According to PET-MAD-S 1.6+D3(BJ) (machine-learned potential), ZnSbInS4 (space group Imma) (remark: without LO-TO splitting) has a top optical phonon of 345 cm-1.

At the PET-OMat-S (machine-learned potential) level, Ga (space group R-3m) shows a volume of 23 Å³/atom. When Ga (Cmcm) is measured, the volume is 18.63 Å³/atom (220 K, diffraction).

According to BEEF-vdW, CoRhPt4Al6 (space group I4/mmm) has a density of states within about 0.4 eV of the Fermi level of 0.400 states/eV per atom.

At the optB88-vdW level, RhPd2Sn (space group P4/mmm) (on the lattice of RhNi2Sn) shows a density of states within about 0.2 eV of the Fermi level of 0.827 states/eV per atom and a mean Fermi velocity of 3.209 10⁵ m/s.

According to hybrid DFT (HSE06), HgZn3Se4 (space group Amm2) has a calculated band gap of 1.4 eV.

According to OFR2, TaIrRhZn (space group I4̄m2) (+0.75% axial strain in the [001] direction) has a volume of 15 Å³/atom.

At the hybrid DFT (HSE06) level, SnGeSi4 (space group I-4m2) shows a calculated band gap of 0.9 eV.

According to TPSS, Hf₄ZnGaC₂ (space group P6̄m2) has a volume of 16 Å³/atom.

According to PET-OMAD-S (machine-learned potential), Ru₂AuAl₃ (space group Cmmm) has an energy of formation of -0.7 eV/atom.

At the DFT (r2SCAN) level, Hf₃Pd₂ (space group I4/mmm) shows a volume of 19 Å³/atom.

At the DFT-PBEsol level, HgTlAlSeTe3 (space group P1) shows a volume of 32 Å³/atom.

At the hybrid DFT (HSE06) level, Mg₂ZnCd₃Se₆ (space group P1) shows a calculated band gap of 2.4 eV.

According to DFT (r2SCAN), NiAu₂CuSn₂ (space group Immm) (+1.5% axial strain in the [001] direction) has a longest distance from Ni to its first shell of neighbours of 2.868 Å and a mean transverse strain of -0.585 %.

At the DFT (LDA) level, BaCu₄Sb₂ (space group Cmmm) shows a volume of 20 Å³/atom.

At the r2SCAN+D3(BJ)-ATM+SOC level, delafossite LaCuO₂ shows a volume of 18 Å³/atom. In experiments on it, the volume is 18.10 Å³/atom (diffraction).

According to DFT-PBEsol, CdAsS₂Br (space group C2/m) has an energy of formation of -0.5 eV/atom.